rhombohedral VCl3 (space group R-3) | DFT-PBEsol | formation energy from the elements: -1.30 eV per atom; vs experimental value: formation enthalpy = -581 kJ/mol (BiI3 type)
yellow-phase CsPbI3 | MS2 | formation energy from the elements: -1.05 eV per atom; vs experimental value: formation enthalpy = -1.117 eV/atom (solution calorimetry in DMSO)